formula & space group & system & method & remark & result & experiment \\
\hline
Ni5Ag & Cmmm, orthorhombic & in the unit cell of Ni5In & r2SCAN-L & - & magnetic moment 0.50 μB per atom & - \\
Ag3Tl3Te5Se & Cm, monoclinic & - & DFT (PBEsol) & - & volume 26.4 Å³ per atom & - \\
B2 RuAl & - & -2.4% uniaxial strain parallel to [001] & DFT (r2SCAN) & - & resistivity from phonons at 300 K (in the basal plane) 6.697 μΩ cm; resistivity from phonons at 300 K (along c) 6.479 μΩ cm; electron-phonon coupling constant λ 0.379; electrons' mean free path at 300 K 9.082 nm & unstrained RuAl (Pm-3m): resistivity 14.3 μΩ cm (polycrystal, 300 K, van der Pauw) \\
Lu2BiPO6 & R3m & - & AK13 & doubtful & hole mass (harmonic mean over directions) 7.760 m_e & - \\
NaBrF2 & P63/mmc, hexagonal & at a pressure of 16 GPa & hybrid DFT (HSE06) & - & theoretical band gap 2.18 eV & - \\
In3Ga3NAs5 & Pmm2 & - & DFT (PBEsol) & - & formation energy -0.13 eV per atom & - \\
CdZn3Se3Te & P3m1, trigonal & - & optPBE-vdW & - & shear modulus (Hill average) 18.53 GPa; Young's modulus (Hill average) 49.09 GPa; elastic constant C11 70.09 GPa; elastic constant C12 35.55 GPa; elastic constant C13 28.80 GPa; elastic constant C33 95.52 GPa & - \\
Na2TaBiO6 & R3, rhombohedral & - & MACE-MPA-0 (machine-learned potential) & - & elastic constant C44 38.25 GPa; Poisson's ratio (Hill average) 0.297; longitudinal speed of sound in a polycrystal 5.226 km/s; transverse speed of sound in a polycrystal 2.809 km/s; elastic Debye temperature 396.7 K & - \\
In4NAs3 & P3m1 & - & HSEsol & - & volume 24.2 Å³ per atom & - \\
GaB2P2Sb & P3m1, trigonal & at a pressure of 5 GPa & DFT (r2SCAN) & - & volume 16.0 Å³ per atom & - \\
Cs2PtF2Br2 & Pmm2, orthorhombic & - & DFT (r2SCAN) & - & lowest optical phonon at the zone centre (negative if imaginary) 47.66 cm⁻¹; mean electronic relative permittivity 2.678; long-wavelength refractive index (mean over directions) 1.637 & - \\
NaBC & P-6m2, hexagonal & - & PET-OMat-S (machine-learned potential) & - & elastic constant C44 46.95 GPa; Poisson's ratio (Hill average) 0.191; longitudinal speed of sound in a polycrystal 10.27 km/s; transverse speed of sound in a polycrystal 6.345 km/s; elastic Debye temperature 978.8 K & - \\
Ag2HgSnS3Se & Cm, monoclinic & +2% uniaxial strain parallel to [010] & hybrid DFT (HSE06) & - & theoretical band gap 0.86 eV & - \\
Cu2Ga2S5 & P-3m1, trigonal & - & rVV10 & - & bulk modulus 49 GPa & - \\
AlNbO4 & F-43m & - & DFT (PBEsol) & doubtful & hole mass (harmonic mean over directions) 2.318 m_e & - \\
TaNb2SiC4 & P3m1, trigonal & - & BEEF-vdW & - & volume 13.3 Å³ per atom & - \\
In2Al2AsBi3 & R3m, rhombohedral & - & DFT (PBEsol) & - & bulk modulus 43 GPa & - \\
Pb4PtS4Se & R-3m & - & DFT (r2SCAN) & without LO-TO splitting & highest zone-center phonon 248 cm⁻¹ & - \\
CaLaAuZn & F-43m & - & DFT (r2SCAN) & - & density of states within about 0.2 eV of the Fermi level 0.670 states/eV per atom; mean Fermi velocity 4.522 10⁵ m/s; Drude plasma energy (mean over directions) 4.028 eV; resistivity times mean free path, ρλ (mean over directions) 16.27 10⁻¹⁶ Ω m² & - \\
Lu3C2 & P-3m1, trigonal & - & DFT (r2SCAN) & - & volume 19.0 Å³ per atom & - \\
NaTaOCl4 & C2, monoclinic & under biaxial strain of -0.8% in the (100) plane & rVV10 & - & lowest optical phonon at the zone centre (negative if imaginary) 29.43 cm⁻¹ & - \\
InAl2BN4 & P-42m & - & HSE03 & - & theoretical band gap 3.09 eV & - \\
VSi2 & Cmcm, orthorhombic & - & HSEsol & without LO-TO splitting & highest zone-center phonon 487 cm⁻¹ & - \\
ScNiGe & P63mc, hexagonal & in the unit cell of ScNiSn & hybrid DFT (HSE06) & - & density of states within about 0.2 eV of the Fermi level 0.745 states/eV per atom & - \\